Simulation summary

Calculations on tetragonal intermetallic Fe3Co2Cu7 (P-4m2) with MACE-MPA-0 (machine-learned potential) yield a lowest optical phonon frequency at Γ (imaginary shown as negative) of 91.15 cm⁻¹. Calculations on fluorite-type PtAl2 (-2% (001) biaxial strain) with PBE yield a lowest optical phonon frequency at Γ (imaginary shown as negative) of 234.4 cm⁻¹. Calculations on orthorhombic SnGeO4 (Cmmm) (uniaxial strain ε = +1.2% along [010]) with PET-OMat-S (machine-learned potential) yield a lowest optical phonon frequency at Γ (imaginary shown as negative) of 65.52 cm⁻¹. With PET-OMAD-S (machine-learned potential), we obtain for WC-type MoN (P-6m2) a lowest optical phonon frequency at Γ (imaginary shown as negative) of 483.5 cm⁻¹. With MACE-MPA-0 (machine-learned potential), we obtain for orthorhombic intermetallic Fe2CoPtNi4 (Pmm2) a lowest optical phonon frequency at Γ (imaginary shown as negative) of 115.4 cm⁻¹. With PET-MAD-S 1.6 (machine-learned potential), we obtain for SrHfBi2Sb2 (Aem2) a lowest optical phonon frequency at Γ (imaginary shown as negative) of -120.3 cm⁻¹. With MACE-MPA-0+D3(BJ) (machine-learned potential), we obtain for rhombohedral RbLiTaNbO6 (R3m) a lowest optical phonon frequency at Γ (imaginary shown as negative) of -45.47 cm⁻¹. Calculations on In5N2Sb2As (C2) with PET-MAD-S 1.6 (machine-learned potential) yield a lowest optical phonon frequency at Γ (imaginary shown as negative) of 54.19 cm⁻¹. Calculations on tetragonal tin zinc sulfide Sn4ZnS5 (I4/mmm) with MACE-MPA-0 (machine-learned potential) yield a lowest optical phonon frequency at Γ (imaginary shown as negative) of -126.2 cm⁻¹. With PBE+D3(BJ), we obtain for monoclinic HfPtS2Se2 (Pm) (uniaxial strain ε = -1% along [010]) a lowest optical phonon frequency at Γ (imaginary shown as negative) of 76.41 cm⁻¹. Calculations on cubic indium oxide In3O4 (Fd-3m) with PBE yield a lowest optical phonon frequency at Γ (imaginary shown as negative) of 77.03 cm⁻¹. Calculations on chalcopyrite BeSiN2 (I-42d) (+2.4% strain along [001], no Poisson relaxation) with PBE yield a lowest optical phonon frequency at Γ (imaginary shown as negative) of 430.6 cm⁻¹, a one-third of the trace of the high-frequency dielectric tensor of 4.610, a directionally averaged long-wavelength refractive index of 2.147 and an optical birefringence (extraordinary minus ordinary) of 0.021. With PBE+D3(BJ), we obtain for ε-InSe (P-6m2) (+1.5% biaxial strain in the (0001) plane) a lowest optical phonon frequency at Γ (imaginary shown as negative) of 20.81 cm⁻¹. Calculations on Ga2AlAs3 (P3m1) (+1% uniaxial strain along [11-20]) with MACE-MPA-0 (machine-learned potential) yield a lowest optical phonon frequency at Γ (imaginary shown as negative) of 53.87 cm⁻¹. With PET-MAD-S 1.6 (machine-learned potential), we obtain for B2 RuAl (-0.75% (111) biaxial strain) a lowest optical phonon frequency at Γ (imaginary shown as negative) of 316.8 cm⁻¹. With PET-MAD-S 1.6 (machine-learned potential), we obtain for hexagonal BaTiO3 (P63/mmc) (+2% uniaxial strain along [1-100], other dimensions held) a lowest optical phonon frequency at Γ (imaginary shown as negative) of -170.1 cm⁻¹. Calculations on orthorhombic intermetallic Ta2Mo (Fmmm) with EAM (force field) yield a lowest optical phonon frequency at Γ (imaginary shown as negative) of 73.30 cm⁻¹. Calculations on Cs2Se3 (Cmc21) with PBEsol yield a lowest optical phonon frequency at Γ (imaginary shown as negative) of 23.93 cm⁻¹. Calculations on cubic KCdF3 (Pm-3m) with PBEsol+D3(BJ) yield a lowest optical phonon frequency at Γ (imaginary shown as negative) of -32.39 cm⁻¹, a one-third of the trace of the high-frequency dielectric tensor of 2.371, a directionally averaged long-wavelength refractive index of 1.540 and an optical birefringence (extraordinary minus ordinary) of 0.000. Experiment gives KCdF3 (Pnma) a refractive index of 1.46 (at 589 nm). With GFN1-xTB (tight binding), we obtain for hexagonal Ti (P6/mmm) (pressurized to 4 GPa) a lowest optical phonon frequency at Γ (imaginary shown as negative) of -63.61 cm⁻¹. With PBE, we obtain for cubic BN (F-43m) (under biaxial strain of +3% in the (111) plane, other dimensions fixed) a lowest optical phonon frequency at Γ (imaginary shown as negative) of 925.9 cm⁻¹, a one-third of the trace of the high-frequency dielectric tensor of 4.691, a directionally averaged long-wavelength refractive index of 2.166 and an optical birefringence (extraordinary minus ordinary) of -0.046. In experiments on unstrained BN (hexagonal layered (hBN), P63/mmc), the size of the birefringence is 0.9 (single crystal, at 250 nm, optically negative, imaging spectroscopic ellipsometry). In experiments on unstrained BN (zinc blende, F-43m), the refractive index is 2.1 (300 K, infrared). In experiments on unstrained BN (zincblende, F-43m), the electronic permittivity is 4.5. With PBE, we obtain for tetragonal GeSb2Se4 (I-4m2) a lowest optical phonon frequency at Γ (imaginary shown as negative) of -136.3 cm⁻¹. With PBEsol, we obtain for LaAgOTe (P3m1) a lowest optical phonon frequency at Γ (imaginary shown as negative) of 51.46 cm⁻¹. With PBE, we obtain for trigonal calcium cadmium zinc sulfide CaCdZnS3 (P3m1) (under biaxial strain of +2% in the (0001) plane, other dimensions fixed) a lowest optical phonon frequency at Γ (imaginary shown as negative) of 41.84 cm⁻¹, a one-third of the trace of the high-frequency dielectric tensor of 5.266 and a directionally averaged long-wavelength refractive index of 2.295. Calculations on trigonal Mg6S5Se (P3m1) with PBEsol yield a lowest optical phonon frequency at Γ (imaginary shown as negative) of 37.34 cm⁻¹, a one-third of the trace of the high-frequency dielectric tensor of 4.231, a directionally averaged long-wavelength refractive index of 2.057 and an optical birefringence (extraordinary minus ordinary) of 0.007. Calculations on orthorhombic tantalum titanium nitride TaTiN2 (Imm2) with PW91 yield a lowest optical phonon frequency at Γ (imaginary shown as negative) of 219.4 cm⁻¹. With PBEsol, we obtain for tetragonal copper silver chloride CuAgCl2 (P-4m2) a lowest optical phonon frequency at Γ (imaginary shown as negative) of 24.55 cm⁻¹. Calculations on trigonal strontium indium aluminum arsenide SrInAl2As (P3m1) with MACE-MPA-0 (machine-learned potential) yield a lowest optical phonon frequency at Γ (imaginary shown as negative) of 48.48 cm⁻¹. Calculations on ScCuOS (Pmm2) with r2SCAN yield a lowest optical phonon frequency at Γ (imaginary shown as negative) of 112.0 cm⁻¹. Calculations on tetragonal As2O2BrI (P4mm) with PBE+D3 yield a lowest optical phonon frequency at Γ (imaginary shown as negative) of -128.9 cm⁻¹. Calculations on cubic BaF2 (Fm-3m) (-3% biaxial strain in the (110) plane) with PW91 yield a lowest optical phonon frequency at Γ (imaginary shown as negative) of 170.2 cm⁻¹. With PET-OMat-S (machine-learned potential), we obtain for trigonal aluminum vanadium carbide AlVC2 (P3m1) a lowest optical phonon frequency at Γ (imaginary shown as negative) of 93.83 cm⁻¹.